{"compound": "LiNbO2", "space_group": "P63/mmc", "system": "-1% uniaxial strain along [11-20]", "method": "DFT-r2SCAN", "wavenumber of the lowest-lying optical phonon at the Brillouin zone centre (negative if imaginary) [cm-1]": 71.06, "relative permittivity ε_r (electronic contribution, averaged over directions)": 8.219, "directionally averaged long-wavelength refractive index": 2.867}
{"compound": "KNaS", "space_group": "#216", "method": "DFT-r2SCAN", "cell volume per atom [Å3/atom]": 28.9}
{"compound": "Sr2Li2PAs", "space_group": "#187", "method": "DFT (LDA)", "Debye characteristic temperature from elastic data [K]": 382.2}
{"compound": "Al3InSb4", "space_group": "#156", "method": "DFT-PBEsol", "remark": "without LO-TO splitting", "highest phonon wavenumber at q = 0 (without LO–TO splitting) [cm-1]": 319}
{"compound": "nitratine (sodium nitrate)", "observed": "volume = 12.48 Å³/atom (293 K, diffraction)", "method": "DFT-r2SCAN", "cell volume per atom [Å3/atom]": 12.1}
{"compound": "Sn2CdAs2", "space_group": "#166", "system": "[11-20]–[1-100] shear strain: +4.5%", "method": "SevenNet-0 (machine-learned potential)", "strain energy [meV/atom]": 2.414, "shear stress σ_s [GPa]": 0.726}
{"compound": "Cd2SrN2", "space_group": "#164", "method": "DFT-r2SCAN", "formation enthalpy [eV atom⁻¹]": -0.12}
{"compound": "SnPb2MgS4", "space_group": "#10", "system": "+1.2% axial strain in the [100] direction", "method": "SCAN", "strain energy [meV/atom]": 0.669, "axial stress under uniaxial loading (tensile positive) [GPa]": 0.778}
{"compound": "Mg2Sc2Ni", "space_group": "I4/mmm", "system": "-2% biaxial strain in the (001) plane", "method": "MACE-MPA-0 (machine-learned potential)", "wavenumber of the lowest-lying optical phonon at the Brillouin zone centre (negative if imaginary) [cm-1]": 96.81}
{"compound": "Al2AgNaS4", "space_group": "#82", "method": "MACE-MPA-0+D3(BJ) (machine-learned potential)", "cell volume per atom [Å3/atom]": 21.5}
{"compound": "Ba2AlTaO6 (barium aluminum tantalate)", "space_group": "#225", "system": "+1% axial strain in the [001] direction", "method": "DFT-r2SCAN", "remark": "without LO-TO splitting", "highest phonon wavenumber at q = 0 (without LO–TO splitting) [cm-1]": 782}
{"compound": "InNiRuZr", "space_group": "#216", "method": "DFT-PBEsol", "DOS near E_F (about ±0.2 eV) [states/eV per atom]": 0.736, "mean magnitude of the group velocity on the Fermi surface [10⁵ m/s]": 3.595, "Drude ħω_p (rms average over x, y and z) [eV]": 4.408, "directionally averaged resistivity–mean free path product [10⁻¹⁶ Ω m²]": 10.02}
{"compound": "epsilon-hafnium dihydride", "method": "PET-OMAD-S (machine-learned potential)", "bulk modulus K [GPa]": 155}
{"compound": "Ba2SrNP", "space_group": "P4/mmm", "method": "PET-MAD-S 1.6+D3(BJ) (machine-learned potential)", "wavenumber of the lowest-lying optical phonon at the Brillouin zone centre (negative if imaginary) [cm-1]": -46.08}
{"compound": "CoMnHfGe", "space_group": "#216", "method": "PET-OMat-S (machine-learned potential)", "remark": "without LO-TO splitting", "highest phonon wavenumber at q = 0 (without LO–TO splitting) [cm-1]": 254}
{"compound": "Co2MoTi2Ta", "space_group": "#42", "method": "DFT-PBEsol", "remark": "without LO-TO splitting", "highest phonon wavenumber at q = 0 (without LO–TO splitting) [cm-1]": 316}
{"compound": "Sn2GePb2", "space_group": "#166", "method": "DFT-r2SCAN", "formation enthalpy [eV atom⁻¹]": 0.15}
{"compound": "W3Mn", "space_group": "Cmmm", "method": "AM05", "magnetic moment [μB per atom]": 0.37}
{"compound": "GaZnPO", "space_group": "#29", "method": "DFT-PBEsol", "electron effective mass m* [m₀]": 0.14}
{"compound": "chalcopyrite-type zinc germanium phosphide", "system": "(110) in-plane biaxial strain of +1%", "observed": "unstrained ZnGeP2 (I-42d): volume = 20.05 Å³/atom (diffraction)", "method": "vdW-DF2", "cell volume per atom [Å3/atom]": 22.5}
{"compound": "PdAuCuSn", "space_group": "P-1", "method": "DFT-HSE06", "calculated bandgap energy [eV]": 0.00}
{"compound": "GaNb4C2P", "space_group": "#187", "method": "PET-MAD-S 1.6 (machine-learned potential)", "G_VRH [GPa]": 107.7, "Young's modulus (Voigt–Reuss–Hill average) [GPa]": 271.6, "C11 [GPa]": 307.2, "C12 [GPa]": 114.4, "C13 [GPa]": 139.8, "C33 [GPa]": 299.4}
{"compound": "ZnMg2HgSeTe3", "space_group": "#38", "method": "DFT-PBEsol", "formation enthalpy [eV atom⁻¹]": -0.58}
{"compound": "TiSc2GeC", "space_group": "#123", "method": "MACE-MPA-0 (machine-learned potential)", "C44 [GPa]": 78.50, "ν_H": 0.193, "polycrystalline P-wave velocity [km s⁻¹]": 6.841, "S-wave velocity of the polycrystalline material [km s⁻¹]": 4.221, "Debye characteristic temperature from elastic data [K]": 543.8}
{"compound": "rock-salt GaTe", "space_group": "Fm-3m", "system": "-2% uniaxial strain along [111]", "method": "HISS+SOC", "DOS near E_F (about ±0.2 eV) [states/eV per atom]": 0.378, "mean magnitude of the group velocity on the Fermi surface [10⁵ m/s]": 11.70, "strain energy [meV/atom]": -0.742, "axial stress under uniaxial loading (tensile positive) [GPa]": 0.094}
{"compound": "Al5Cu4Ir", "space_group": "#83", "method": "OFR2", "cell volume per atom [Å3/atom]": 12.9}
{"compound": "NiAs-type ScTe", "space_group": "P63/mmc", "system": "+2% biaxial strain in the (11-20) plane, other dimensions held", "method": "DFT-HSE06", "wavenumber of the lowest-lying optical phonon at the Brillouin zone centre (negative if imaginary) [cm-1]": 113.2}
{"compound": "CrIr3", "space_group": "Pm-3m", "system": "+0.75% biaxial strain in the (110) plane", "method": "DFT (LDA)", "cell volume per atom [Å3/atom]": 13.5}
{"compound": "Hf2CSb", "space_group": "P63/mmc", "method": "SevenNet-l3i5 (machine-learned potential)", "remark": "doubtful: it relaxed to a cell whose proportions differ from the given one's by over 8%; without LO-TO splitting", "highest phonon wavenumber at q = 0 (without LO–TO splitting) [cm-1]": 487}
{"compound": "Ca3SiO5 (tricalcium silicate)", "space_group": "#215", "method": "rigid-ion Morse (force field)", "wavenumber of the lowest-lying optical phonon at the Brillouin zone centre (negative if imaginary) [cm-1]": 129.0}
{"compound": "Pt2Ta5Zr", "space_group": "#115", "method": "SG4", "DOS near E_F (about ±0.2 eV) [states/eV per atom]": 0.721}
{"compound": "VSnS3Te", "space_group": "P3m1", "method": "r2SCAN+D3(BJ)", "remark": "without LO-TO splitting", "highest phonon wavenumber at q = 0 (without LO–TO splitting) [cm-1]": 344}